Simulation summary

[PBEsol] LaPt4Ag (P-6m2): ρ0λ within the basal plane = 19.14 10⁻¹⁶ Ω m², c-axis resistivity scaling figure of merit (ρ0λ) = 13.50 10⁻¹⁶ Ω m², Poisson's ratio (Voigt–Reuss–Hill average) = 0.329, speed of sound (longitudinal, polycrystalline) = 4.224 km/s, S-wave velocity of the polycrystalline material = 2.133 km/s, elastic-constant Debye temperature TD = 268.8 K
[r2SCAN+D3(BJ)-ATM] cubic strontium titanium oxide, +2.25% shear strain between [110] and [001]: E(ε) − E(0) = 2.313 meV atom⁻¹, shearing stress = 2.778 GPa
[LDA] MnFe2ZnN (P4/mmm), +2% biaxial strain in the (110) plane, other dimensions held: magnetic moment per atom = 0.93 μ_B/atom
[r2SCAN] KLiMgS2 (I-4m2): formation energy per atom = -1.57 eV per atom
[PBEsol] Li2LaAlO4 (I-42m), +1.6% biaxial strain in the (110) plane (remark: without LO-TO splitting): highest Γ-point phonon frequency = 672 cm^-1
[LDA] NiNbP2 (P6_3/mmc), on the lattice of NiMoP2: DOS near EF (about ±0.2 eV) = 0.378 states/eV per atom
[SOGGA] polonium dioxide (Fm-3m), +1% biaxial strain in the (001) plane: volume = 13.5 Å^3/atom; vs expt.: unstrained PoO2 (Fm-3m): volume 14.93 Å³/atom (diffraction)
[HSE06] Cs3KRb2Au3Cl3 (Cm) (remark: doubtful: it includes the strain energy of another functional's geometry): energy of mixing ΔE_mix (reference states: CsRbAuCl and CsKAuCl, both in space group R3m) = 0.821 meV atom⁻¹
[SCAN] Ga2NAs (P3m1): DOS near EF (about ±0.2 eV) = 0.120 states/eV per atom
[r2SCAN] AuGePSe (R3m): formation energy per atom = -0.03 eV per atom
[LDA] Sr4MgAg (P4/mmm), on the lattice of Ca4MgAg: calculated band gap Eg = 0.00 eV
[r2SCAN] BiSbTe3 (P2_1/m) (remark: without LO-TO splitting): highest Γ-point phonon frequency = 163 cm^-1; vs expt.: BiSbTe3 (alloy, R-3m): highest zone-centre phonon 155.5 cm⁻¹ (Raman)